Calculated properties

SrPbNiWO6 (F-43m, cubic) by PET-OMat-S (machine-learned potential) => polycrystalline shear modulus in the Voigt-Reuss-Hill approximation 63.85 GPa, modulus of elasticity (Hill average) 166.0 GPa, maximum zone-centre phonon frequency ω_max of the modelled cell 825.1 cm⁻¹, Poisson's ratio (Hill) 0.300, longitudinal wave velocity of the polycrystalline aggregate 5.247 km s⁻¹, transverse wave speed cT in a polycrystalline solid 2.804 km s⁻¹
sodium vanadium bismuth oxide Na2VBiO6 (R3, rhombohedral) by PET-MAD-S 1.6 (machine-learned potential) => elastic tensor component C44 27.12 GPa, maximum zone-centre phonon frequency ω_max of the modelled cell 712.7 cm⁻¹, Poisson's ratio (Hill) 0.295, longitudinal wave velocity of the polycrystalline aggregate 4.912 km s⁻¹, transverse wave speed cT in a polycrystalline solid 2.647 km s⁻¹, Debye temperature (elastic) 377.1 K
InGaSe2 (P-3m1), sheet, 2 layers by rev-vdW-DF2 => electron affinity 4.7 eV
CaFCl (11-20) surface (P63/mmc, hexagonal), 9.8 Å film by SevenNet-l3i5 (machine-learned potential) => surface formation energy 0.5 J/m2
magnesium zinc oxide MgZnO2 (P3m1, trigonal), Cu-on-Zn substitution (site 2 of 2), 1 in 8 by DFT (PBEsol) => substitution energy 2.6 eV
tungsten vanadium sulfide W3VS8 (P-6m2, hexagonal), Bi-on-W substitution (site 2 of 2), 16.7% Bi by PBE+D3(BJ) => lattice parameter a 3.179 Å, unit cell dimension c 24.38 Å, average nearest-neighbor distance at the 6-coordinate dopant site 2.798 Å, change in average atomic volume 3.589 %
SnGeTeSe, atomically thin sheet by RPBE (remark: doubtful: it includes the strain energy of another functional's geometry) => mixing energy relative to isostructural SnGeSe2 and SnGeTe2 sheets 6.079 meV per atom
Pb4S3Se (R-3m, rhombohedral), neutral vacancy on the Se sublattice, 32-atom cell, from the pure elements by DFT-LDA (remark: doubtful: it includes the strain energy of another functional's geometry) => formation energy 2.3 eV
SrSi2 (P-3m1), (11-20) surface, 5.9 Å film by vdW-DF-cx => WF 3.3 eV
B1 PbSe (110) surface, 8.6 Å film by DFT (PBEsol) => mean NN distance 2.843 Å, z_max − z_min of the slab's atomic positions 6.310 Å, minimum distance between any two atoms 2.837 Å
Cd2ZnS2Se (Imm2), (100) surface, 8.1 Å film by Stillinger-Weber (force field) => surface formation energy 0.9 J/m2
InGaSbAs (11-20) surface (R3m, rhombohedral), 6.5 Å film by DFT (PBEsol) => mean NN distance 2.546 Å, z_max − z_min of the slab's atomic positions 4.860 Å, minimum distance between any two atoms 2.432 Å
BiCuSeO (P4/nmm) by DFT (PBE) => lattice parameter a 3.955 Å, unit cell dimension c 9.098 Å, density 8.576 g/cm³, mean NN distance 2.440 Å, minimum distance between any two atoms 2.351 Å; vs measured: a = 3.922, c = 8.916 Å (ZrCuSiAs-type tetragonal, ceramic, 300 K, XRD Rietveld refinement), density 8.9 g/cm³ (298 K, theoretical density from unit cell)
cesium aluminum gallium sulfide Cs2AlGaS4 (C2, monoclinic) by SCAN => harmonic average of the effective mass of holes over crystal directions 2.063 mₑ
B4 MgSe (10-10) surface, 14.6 Å film by r2SCAN+D3(BJ) (remark: doubtful: it includes the strain energy of another functional's geometry) => surface formation energy 0.6 J/m2
Al2NP (11-20) surface (P3m1, trigonal), 15.7 Å film by DFT (PBE) => surface formation energy 0.1 J/m2